Simulation summary

ZnK4O3 (Cc) by DD-r²SCANH with spin-orbit coupling -> theoretical energy band gap 4.6 eV
BiBO (C2221) by HSE -> theoretical energy band gap 5.2 eV; vs experimental value: BiB3O6 (C2): band gap = 4.55 eV (single crystal)
GeWO4 (P213) by r²SCANh -> theoretical energy band gap 4.7 eV
cadmoselite (cadmium selenide) by r²SCAN+rVV10 -> theoretical energy band gap 1.1 eV; vs experimental value: band gap = 1.8 eV (295 K)
gallium monochloride (Fm-3m) by r²SCAN+D4 -> theoretical energy band gap 1.9 eV
Pb6TeO12 (R3) by HSE -> theoretical energy band gap 2.0 eV
layered perovskite In2La2BaO7 by HSE -> theoretical energy band gap 4.1 eV
GaIn4P5 (I-4) by HSE -> theoretical energy band gap 1.6 eV; vs experimental value: Ga0.2In0.8P (alloy, F-43m): band gap = 1.54 eV (single crystal, 300 K, direct, absorption)
α-Zr2N2S by HSE -> theoretical energy band gap 1.4 eV; vs experimental value: Zr2N2S (P63/mmc): optical gap = 2.9 eV (film, nanostructure, 99 nm, ellipsometry)
IrBeSbSe2 (Pca21) by HSE -> theoretical energy band gap 2.1 eV
InCsTe2 (I4/mcm) by DD-r²SCANH with spin-orbit coupling -> theoretical energy band gap 2.0 eV; vs experimental value: band gap = 2.16 eV
CsMg6Al5Te14 (P1) by HSE -> theoretical energy band gap 3.1 eV
CuSi2P3 (Cmc21) by HSEsol -> theoretical energy band gap 1.4 eV
YNbOTe2 (R-3m) by HSE06+D3 -> theoretical energy band gap 0.0 eV
laurite (ruthenium disulphide) by HSE -> theoretical energy band gap 1.9 eV; vs experimental value: band gap = 1.3 eV
Al2BiYO6 (R3) by DD-RSH-CAM with spin-orbit coupling -> theoretical energy band gap 4.5 eV
AlLa3Te6 (Cmc21) by HSE -> theoretical energy band gap 1.8 eV
AlZnCsAs2 (I-4m2) by r²SCAN -> theoretical energy band gap 0.8 eV
Al2MgSiAs4 (Pmc21) by r²SCAN -> theoretical energy band gap 1.9 eV
SiP4SeCl2 (P21/c) by HSE -> theoretical energy band gap 1.5 eV
In2ZrSe3 (P21/m) by HSE -> theoretical energy band gap 0.4 eV
InRuMoLi (F-43m) by r²SCAN+rVV10 -> theoretical energy band gap 0.0 eV
hexagonal yttrium indium oxide (P63cm) by an optimally tuned hybrid with spin-orbit coupling -> theoretical energy band gap 4.3 eV; vs experimental value: band gap = 3.8 eV (powder, diffuse reflectance edge)
NaAg3Ti2Se6 (P31m) by HSE -> theoretical energy band gap 1.1 eV